At the r²SCAN level, CuNiZrTe3 in C2/m shows a Cu 3d contribution to N(E<sub>F</sub>) in states per eV per Cu atom of 0.12, a Ni 3d contribution to N(E<sub>F</sub>) in states per eV per Ni atom of 0.98, a Zr 4d contribution to N(E<sub>F</sub>) in states per eV per Zr atom of 0.36, a Te 5s contribution to N(E<sub>F</sub>) in states per eV per Te atom of 0.006 and a Te 5p contribution to N(E<sub>F</sub>) in states per eV per Te atom of 0.29.
According to r2SCAN+rVV10, RbPa<sub>3</sub>S<sub>6</sub> in P2<sub>1</sub>/m has an ω<sub>p</sub> of 0.79 eV, a v<sub>F</sub>,rms of 1.03 ×10⁵ m/s, an interconnect figure of merit ρλ of 88.9 ×10⁻¹⁶ Ω m², a plasma frequency along the direction where it is lowest of 0.35 eV, a maximum plasma energy ħω_p of 1.17 eV and a ρλ along the most favorable axis of 44.1 ×10⁻¹⁶ Ω m².
According to r2SCAN+U, MnAsO<sub>2</sub> in P-1 has a V<sub>zz</sub> at the Mn nucleus of 1.53 ×10²¹ V/m², an electric field gradient asymmetry η at the manganese nucleus of 0.37, an unsigned quadrupole coupling constant (QCC) of Mn of 12.2 MHz, a highest-frequency Mn NQR line of 3.56 MHz, a V<sub>zz</sub> at the As nucleus of 23.9 ×10²¹ V/m² and an electric field gradient asymmetry η at the arsenic nucleus of 0.02.
According to r²SCAN, Na<sub>2</sub>Cu(SO<sub>4</sub>)<sub>2</sub>·2H<sub>2</sub>O in P2<sub>1</sub>/c has an electron DOS mass m<sub>de</sub> of 12 m_0, a N<sub>c</sub> at room temperature of 1e+21 cm^-3, an energy distance to the next-lowest conduction band with the same spin orientation of 0.00 eV, a spin splitting between the conduction band edges of 3.68 eV, an effective mass of a hole (m*<sub>h</sub>) of 9.3 m_0 and a hole DOS effective mass of 7.8 m_0.
At the r²SCAN level, LuAu<sub>3</sub>Al<sub>7</sub> in R-3c shows a V<sub>zz</sub> at the Lu nucleus of 3.97 ×10²¹ V/m², an electric field gradient asymmetry η at the lutetium nucleus of 0.00, an unsigned quadrupole coupling constant (QCC) of Lu of 335 MHz and a highest-frequency Lu NQR line of 71.8 MHz.
Experiment gives AuCl (I41/amd) a cohesive energy of 526 kJ/mol (heats of formation), a density of 7.57 g/cm³ and a formation enthalpy of -35 kJ/mol (298 K, thermochemical tables). According to r2SCAN+rVV10, AuCl in P4<sub>2</sub>/ncm has a hull distance of 18 meV atom⁻¹, a cohesive energy (E<sub>coh</sub>) of 2.86 eV atom⁻¹, a density ρ of 7.95 g cm⁻³ and an E<sub>form</sub> (SOC) of -0.273 eV atom⁻¹.
At the r²SCAN level, CrNiPt2 in P4/mmm shows a log-log slope of magnetic moment versus volume of 0.89 and a bulk modulus of 219 GPa.
According to r²SCAN, BaRh<sub>2</sub>P<sub>4</sub> in I4/mmm has a n(Ba 5p) per atom summed over filled states of 6.0, a Ba 5p-band center vs. E<sub>F</sub> (occupied states) of -13.36 eV, a n(Rh 4d) per atom summed over filled states of 8.4, a Rh 4d-band center vs. E<sub>F</sub> (occupied states) of -3.35 eV, a n(P 3p) per atom summed over filled states of 3.6 and a P 3p-band center vs. E<sub>F</sub> (occupied states) of -4.82 eV.